Computed values

Crystal; Symmetry; Case; experiment; Method; Remark; Result
tetrataenite (FeNi); -; -; "Fe0.5Ni0.5 (alloy, Fm-3m): ordered moment = 2.54 μB (single crystal, for Fe, 300 K, disordered, neutron scattering); FeNi (Fm-3m): saturation magnetisation = 1.6 T (300 K, saturation flux density, quasi-static)"; DFT (r2SCAN); -; "maximum local magnetic moment 2.95 μ_B; saturation magnetisation μ_0M_s 1.84 T; absolute spin polarisation at the Fermi level 55 %; energy by which FM order is favored over the best competing order 135.8 meV per magnetic atom"
orthorhombic La2CoO4; Cmce; -; ordered moment = 2.9 μB (for Co); DFT (r2SCAN); -; "maximum local magnetic moment 2.38 μ_B; saturation magnetisation μ_0M_s 0.00 T; energy by which FM order is favored over the best competing order -101 meV per magnetic atom"
Ge2Te3; P-31m; -; -; the RPA on formation and cohesion (on r2SCAN's orbitals); -; "cohesive energy in the random-phase approximation 2.87 eV atom⁻¹; formation energy in the random phase approximation 0.01 eV atom⁻¹"
Nd3Cu3Bi4; I-43d; -; -; DFT (r2SCAN); with spin-orbit coupling; E_hull (compound itself excluded from the hull) 60 meV per atom
Sr2GdCu3O7; Pmmm; -; -; PBEsol+DMFT at 600 K; -; magnetic-ion PDOS normalized to the total DOS at the poorer DMFT gap edge (0 when the gap is absent or determined by a wide band) 0.00 %
Zr3RhO; Cmcm; -; -; DFT (r2SCAN); -; net magnetization 0.00 Bohr magnetons per atom
SiTe; Cmc2_1; -; SiTe (amorphous): optical gap = 1.24 eV (mobility edge to mobility edge transition, pump-probe reflectivity); hybrid DFT (HSE06); -; "theoretical direct band gap 1.08 eV; theoretical band gap with SOC 0.92 eV"
cubic Sc2O3; -; -; shear modulus = 90.52 GPa (sonic resonance), Young's modulus = 228 GPa (polycrystal, 99.8% dense, ultrasonic pulse-echo); DFT (r2SCAN); -; "shear modulus 86.8 GPa; modulus of elasticity 225 GPa"
La3SnSi; Cmmm; -; -; r2SCAN+rVV10; -; "shear modulus 31 GPa; modulus of elasticity 77 GPa"
(021) HfTa3Ga2 surface; Fmm2; -; -; DFT (r2SCAN); -; surface formation energy 2.72 J/m^2
monoclinic Ga2S3; Cc; -; density = 3.75 g/cm³, cohesive energy = 3.92 eV per atom (heats of formation); DFT (r2SCAN); -; "theoretical density 3.56 g cm⁻³; E_hull (compound itself excluded from the hull) -32 meV per atom; cohesion energy 3.72 eV atom⁻¹"
cuprite (Cu2O); -; reaction: cathode_Li; -; the RPA on a reaction (on r2SCAN's orbitals, with some energies from r2SCAN); from its rivals; average discharge voltage to a 1.5 V cutoff vs. Li metal (RPA) 2.19 V